DFT results

CuSe₂Y (#166)
functional: PBEsol+U
elastic constant C44: -0.76 GPa

InN₄Sc₃ (#139), at 1.5 GPa
functional: PET-OMat-S (machine-learned potential)
remark: without LO-TO splitting
highest optical phonon frequency at Γ: 514 cm⁻¹

chalcopyrite AGS (#122)
functional: DFT (PBEsol)
remark: doubtful
static εr: 10.2
lab value: static permittivity 8.41 (average over crystal directions)

Hf₃Pb₈Zr (#8)
functional: DFT (PBEsol)
theoretical density: 12.91 g/cm^3
average distance from each atom to its closest neighbor: 3.074 Å
a: 8.537 Å
length of lattice vector b: 8.785 Å
unit-cell edge length c: 8.121 Å
interaxial angle β in the conventional cell: 105.2 deg

LiSe₂Y (#160)
functional: DFT (r2SCAN)
theoretical density: 4.344 g/cm^3
average distance from each atom to its closest neighbor: 2.822 Å
a: 4.031 Å
unit-cell edge length c: 20.68 Å
avg. NN distance at the Li site (6 neighbors): 2.944 Å

CaCoP₂Rh (#119)
functional: DFT (PBEsol)
lowest zone-center optical phonon frequency (negative if imaginary): 139.2 cm⁻¹

Y2In2GaN5 (R-3m)
functional: DFT (PBEsol)
formation energy from the elements: -0.66 eV atom⁻¹

Bi₃Ga₄In₂P₃ (#156)
functional: DFT (PBEsol)
cell volume per atom: 27.4 Å³ per atom

ClMgO (#12)
functional: rVV10
cell volume per atom: 15.8 Å³ per atom

LiVZr (#129), at 2.5 GPa
functional: SG4
cell volume per atom: 17.4 Å³ per atom

CdY2Ag (P4/mmm)
functional: DFT (PBEsol)
cell volume per atom: 24.0 Å³ per atom

Au₆CaPd (#139)
functional: DFT (PBEsol)
remark: without LO-TO splitting
highest optical phonon frequency at Γ: 250 cm⁻¹

KRb3AuICl2 (Pm)
functional: r²SCAN+D3(BJ)-ATM
static εr: 5.2

Ba2ZnGe (R3m)
functional: PET-OMat-S (machine-learned potential)
elastic constant C11: 45.02 GPa
elastic constant C12: 4.49 GPa
elastic constant C13: 0.15 GPa
elastic constant C33: 0.52 GPa
elastic constant C44: 0.20 GPa

TiZnBi (I4/mmm)
functional: hybrid DFT (HSE06)
mean density of states in a window of roughly ±0.2 eV centred on EF: 0.414 states/eV per atom

As₂GaIn₂Sb (#8)
functional: HISS
theoretical band gap: 0.45 eV